[r2SCANh] Ba3ZnTa2O9 (space group Immm): formation energy = -3.11 eV/atom
[PBE] AgAuOF2 (space group Pnma): formation energy = -0.70 eV/atom
[HSE06] RbAlC2N4 (space group I4/mcm, No. 140): calculated band gap = 4.91 eV
[r2SCAN+rVV10] Cu3TlBr4 (space group I-42m, No. 121): density = 5.96 g/cm³, cohesive energy = 2.98 eV/atom
[HSEsol] defect chalcopyrite In2HgTe4: net magnetic moment = 0.00 μB/atom
[r2SCAN] Ac2HAsO2 (space group Imm2, No. 44): volume = 20.0 Å³/atom
[r2SCAN] olivine-type ScLiGeO4: net magnetic moment = 0.00 μB/atom
[r2SCAN] Tl2Na (space group I4/mmm, No. 139): net magnetic moment = 0.00 μB/atom
[r2SCAN] EuClF (space group P-62m, No. 189): density = 6.01 g/cm³, energy above competing phases = 107 meV/atom, cohesive energy = 4.85 eV/atom
[HSE06] TaLi5S4Cl2 (space group Amm2, No. 38): calculated least direct gap = 3.38 eV, density = 2.88 g/cm³, energy above competing phases = 43 meV/atom
[r2SCAN] Mn6ScGe6 (space group P6/mmm, No. 191): density = 7.32 g/cm³, energy above competing phases = -6 meV/atom, cohesive energy = 3.88 eV/atom, states at Fermi level = 0.23 per eV per atom
[r2SCAN] CdSbO2F (space group Pnma, No. 62): density = 6.35 g/cm³, energy above competing phases = 152 meV/atom, cohesive energy = 3.60 eV/atom
[r2SCANh] α-CdSO4: volume = 12.2 Å³/atom; vs measured: volume 12.12 Å³/atom (diffraction)
[PBE] orthorhombic BaGeO3: formation energy = -2.27 eV/atom
[PBE] PbFeO2F (space group P4mm): largest atomic moment = 3.44 μB, magnetisation = 0.00 T, lead of parallel spins over the best other order = -348 meV per magnetic atom
[r2SCAN] Bi2PbSr4Ba (space group I-4m2, No. 119): formation energy = -0.88 eV/atom
[r2SCAN] TiNiO3 (space group R3c, No. 161): formation energy = -2.47 eV/atom; vs measured: TiNiO3 (R-3): formation enthalpy -1202 kJ/mol, or -2.492 eV/atom (298 K, Kubaschewski's thermochemical tables)
[r2SCAN+rVV10] ZrMn2N (space group P4/nmm): largest atomic moment = 3.59 μB, magnetisation = 0.09 T, size of the spin polarisation at Fermi level = 23 %
[r2SCAN] ZrOsBe (space group P-62m): density = 10.47 g/cm³, energy above competing phases = 315 meV/atom, cohesive energy = 6.10 eV/atom, states at Fermi level = 0.68 per eV per atom
[r2SCAN+U+rVV10] CrPbCs2Cl6 (space group P4/mnc, No. 128): formation energy = -1.77 eV/atom
[PBE] Ca2BN2Br (space group R-3m, No. 166): net magnetic moment = 0.00 μB/atom
[r2SCAN+U] ZrFe3Sr4O12 (space group R-3, No. 148): calculated band gap = 0.00 eV
[r2SCAN] Be4C (space group I4/mmm, No. 139), no spin: formation energy = 0.07 eV/atom
[HSE06] Sb4Te3Se3 (space group R3m, No. 160): calculated band gap = 0.34 eV; vs measured: Sb2Se1.5Te1.5 (alloy): optical gap 0.09 eV (optical properties)
[r2SCAN+U] KFeO2 (space group P3121): largest atomic moment = 3.66 μB, magnetisation = 0.00 T, lead of parallel spins over the best other order = -345 meV per magnetic atom; vs measured: KFeO2 (Pbca): ordered moment 3.91 μB (for Fe)
[r2SCAN+rVV10] Na3AsSe3 (space group P213, No. 198): net magnetic moment = 0.00 μB/atom
[PBE] D03 Mg3Y (space group Fm-3m, No. 225): bulk modulus = 41 GPa
[r2SCAN+rVV10] GeC4F2 (space group P21, No. 4): volume = 13.7 Å³/atom
[PBE force theorem, Monte Carlo] Zr5MnTl3 (space group P63/mcm), transition: Néel: Néel temperature by the force theorem = 93 K
[r2SCAN+rVV10] AlTlTe2 (space group Immm, No. 71): density = 6.08 g/cm³, cohesive energy = 3.25 eV/atom
[r2SCAN] MoCu3La4O12 (space group Pmmn, No. 59): formation energy = -2.56 eV/atom
[PBE] PbSb2O6-type MnSb2O6: calculated band gap = 0.50 eV; vs measured: MnSb2O6 (P321): band gap 1.78 eV (nanostructure, photoacoustic spectroscopy)